According to HSE06+D3(BJ), gallium substituting for nickel in CdI2-type nickel dioxide (1 in 9) has a calculated widest gap near the Fermi level of 1.834 eV, a calculated gap between filled and empty levels of 0.000 eV, a net spin moment of the cell of 1 μB and a largest spin moment on one atom of 0.180 μB.

At the SOGGA level, Li2BaSiSSe3 (Cm) shows a calculated widest gap near the Fermi level of 1.889 eV and a calculated gap between filled and empty levels of 1.889 eV.

At the DD-PBE0 level, Cu substituting for Si in beta-Y2Si2O7 (C2/m) (1 in 6) shows a calculated widest gap near the Fermi level of 4.069 eV, a calculated gap between filled and empty levels of 3.573 eV, a net spin moment of the cell of 3 μB and a largest spin moment on one atom of 1.205 μB.

According to HSE06+D3(BJ), tantalum sulfide (TaS4) (C2/c, #15) has a calculated widest gap near the Fermi level of 1.341 eV and a calculated gap between filled and empty levels of 1.341 eV.

At the HSE06+D3(BJ) level, a neutral Se vacancy (site 2 of 5) in HfPt3S3Se5 (Cm) (24-atom cell) (remark: doubtful: the run may have ended in a false, metastable or unconverged electronic or spin state) shows a calculated widest gap near the Fermi level of 0.631 eV and a calculated gap between filled and empty levels of 0.000 eV.

According to DFT-HSE06, LaSF (lanthanum fluorosulfide) (Pnma, #62) has a calculated widest gap near the Fermi level of 4.099 eV and a calculated gap between filled and empty levels of 4.099 eV. Experiment gives LaSF (P4/nmm) a band gap of 2.71 eV (powder, diffuse reflectance).

According to DFT-HSE06, SnPb4S2Se3 (R3m, #160) has a calculated widest gap near the Fermi level of 0.555 eV and a calculated gap between filled and empty levels of 0.555 eV.

At the HSEsol level, a neutral hydrogen vacancy (1-fold site) in Sr2H3B5O11 (C2, #5) (42-atom cell) shows a calculated widest gap near the Fermi level of 3.626 eV, a calculated gap between filled and empty levels of 3.626 eV, a net spin moment of the cell of 1 μB and a largest spin moment on one atom of 0.748 μB.

According to HSE06+D3(BJ), cadmium substituting for selenium (site 1 of 2) in beta-selenium dioxide (Pmc2_1, #26) (1 in 16) has a calculated widest gap near the Fermi level of 4.096 eV and a calculated gap between filled and empty levels of 4.096 eV.

According to DFT-HSE06, germanium substituting for sulfur in orthorhombic AgCNS (1 in 8) has a calculated widest gap near the Fermi level of 1.294 eV. When AgCNS (C2/c) is measured, the band gap is 3.4 eV (powder, nanostructure, diffuse reflectance).

According to DD-r2SCANH, In substituting for Mg in MgAuF5 (P-1) (1 in 4) has a calculated widest gap near the Fermi level of 5.322 eV, a calculated gap between filled and empty levels of 5.322 eV, a net spin moment of the cell of 1 μB and a largest spin moment on one atom of 0.681 μB.

According to RS-DDH+SOC, ordered PbSe0.375Te0.625 (Pmm2, #25) has a calculated widest gap near the Fermi level of 0.258 eV and a calculated gap between filled and empty levels of 0.258 eV.

At the DFT-HSE06 level, Sb substituting for Ga (site 1 of 2) in monoclinic Ga2S3 (Cc) (1 in 24) shows a calculated widest gap near the Fermi level of 2.463 eV and a calculated gap between filled and empty levels of 2.463 eV. Experimentally, undoped Ga2S3 (monoclinic, Cc) has a band gap of 3.05 eV (single crystal, 300 K, thermoreflectance).

At the DSH level, lead substituting for indium in indium copper hafnium selenide (InCuHfSe3) (Cmcm, #63) (1 in 6) (remark: doubtful) shows a calculated widest gap near the Fermi level of 0.751 eV and a net spin moment of the cell of 1 μB.

According to DFT-r2SCAN, selenium substituting for arsenic (site 3 of 6) in Al3GaB2As6 (P3m1, #156) (1 in 24) has a calculated widest gap near the Fermi level of 0.403 eV and a calculated gap between filled and empty levels of 0.000 eV.

According to DD-PBE0, Na2TiF6 (sodium hexafluorotitanate) (P-31m, #162) has a calculated widest gap near the Fermi level of 10.70 eV and a calculated gap between filled and empty levels of 10.70 eV.